Simulation summary

At the PBEsol-1/2 level, zinc phosphorus trisulfide (space group #12) (on the r2SCAN+rVV10 structure) shows a theoretical band gap of 3.06 eV. Experiment gives Zn2P2S6 (C2/m) a band gap of 3.3 eV (optical absorption). According to HSE06, corrected for spin-orbit coupling, Ba3ThSe7 (space group #44) has a theoretical band gap of 1.83 eV.